NaHg [Cmcm] by PBEsol -> volume per atom 25 A^3/atom [measured: volume 25.26 Å³/atom (diffraction)]
tetragonal Ni4SnSb [P4mm, No. 99] by r²SCAN -> min. optical phonon freq. at Γ (imag. as negative) 96.78 cm^-1
Na3CrO4 [I-42m] by CHGNet 0.3.0 (machine-learned potential) -> B0 36 GPa
NbWB2 [P-1] by r²SCAN -> theoretical density 11.44 g/cm3, nearest-neighbor distance averaged over all atoms 2.108 Å
rhombohedral CdOsF6 [R-3, No. 148] by PBEsol -> E_form -1.8 eV atom⁻¹
tetragonal Y2SeO6 [I-42m, No. 121], -2% (110) biaxial strain by r²SCAN (remark: doubtful) -> directional harmonic mean hole mass ⟨1/mh*⟩⁻¹ 1.773 m_0
rhombohedral Mg4ZnTe5 [R3m, No. 160] by PET-OMAD-S (machine-learned potential) -> C44 8.82 GPa, Poisson's ratio (Voigt–Reuss–Hill average) 0.362, polycrystalline P-wave velocity 3.518 km/s, polycrystalline transverse sound velocity 1.637 km/s, Debye temperature derived from elastic moduli 172.4 K
UPd2Al3 [P6/mmm] by PBEsol (remark: not the ground state) -> theoretical density 8.625 g/cm3, nearest-neighbor distance averaged over all atoms 2.674 Å, unit-cell parameter a 5.315 Å, length of lattice vector c 4.185 Å, ⟨d⟩ from the Pd site to its 6 NNs 2.595 Å [measured: a = 5.365, c = 4.184 Å]